Computed values

formula	symmetry	method	cell volume per atom [Å³ per atom]	lab value
SrO2	C2/c	r²SCAN	15.0	SrO2 (I4/mmm): volume = 13.76 Å³/atom (diffraction)
LaCu4Zn2	Pnma	r²SCAN+rVV10	15.3	-